| Formula | Symmetry | Case | Functional | Remark | Result | lab value |
|---|---|---|---|---|---|---|
| ordered SnSe0.75S0.25 | Pm-3m | on the lattice of Pb4Se3S | PBE | - | polycrystalline longitudinal sound velocity 3.600 km s⁻¹; polycrystalline transverse sound velocity 2.157 km s⁻¹; Debye characteristic temperature from elastic data 230.2 K | - |
| simple cubic antimony | - | - | LAK | - | mean density of states in a window of roughly ±0.2 eV centred on EF 0.481 states/eV per atom; average band velocity magnitude at EF 15.83 10⁵ m/s | - |
| ordered MoS1.5Se0.5 | - | freestanding sheet, +0.75% uniaxial strain along a shortest lattice vector | r2SCAN | doubtful | E_vac − E_CBM 4.13 eV | - |
| Ni3AgCuIn | P-6m2 | at 10 GPa | PET-OMat-S (machine-learned potential) | - | V/N 13.0 Å^3/atom | - |
| HfZrGeSiO8 | I-4 | +0.75% uniaxial strain along [100] | PBE | - | V/N 10.3 Å^3/atom | - |
| CoPd2Si6 | I4/mmm | - | PW91 | doubtful: it includes the strain energy of another functional's geometry | heat of formation -0.24 eV atom⁻¹ | - |
| VWSi4 | Cmmm | +0.5% uniaxial strain along [100] | PET-OMAD-S (machine-learned potential) | - | total energy per atom referenced to zero strain 0.392 meV atom⁻¹; uniaxial stress σ (positive in tension) 1.933 GPa | - |
| awaruite (Ni3Fe) | - | - | r2SCAN | doubtful | average band velocity magnitude at EF 3.755 10⁵ m/s | - |
| potassium nitrite | Imm2 | - | PBEsol+D3 | - | V/N 17.9 Å^3/atom | KNO2 (Cm): volume = 18.41 Å³/atom (diffraction) |
| ordered ZrS1.5Se0.5 | Imm2 | - | MACE-MPA-0 (machine-learned potential) | - | lowest q = 0 optical phonon frequency ν_opt (minus sign if imaginary) 39.65 cm⁻¹ | - |
| LuGa2AlO6 | R3 | - | HSE06@PBE | - | calculated Eg^dir 5.217 eV | - |
| CdI2 | - | sheet | PET-MAD-S 1.6 (machine-learned potential) | without LO-TO splitting | highest Γ-point phonon frequency 145 cm⁻¹ | - |
| CaCo2B2O6 | I4cm | - | r2SCAN | - | total magnetic moment per atom 0.01 Bohr magnetons per atom | - |
| Ba2FeNbO6 | P4/mmm | at 7.5 GPa | r2SCAN | - | V/N 12.9 Å^3/atom | - |
| VNiAu | Imm2 | - | PBEsol | - | V/N 13.3 Å^3/atom | - |
| ZrGe2SiSe8 | Imm2 | at 4 GPa | LDA | - | mean density of states in a window of roughly ±0.4 eV centred on EF 0.470 states/eV per atom | - |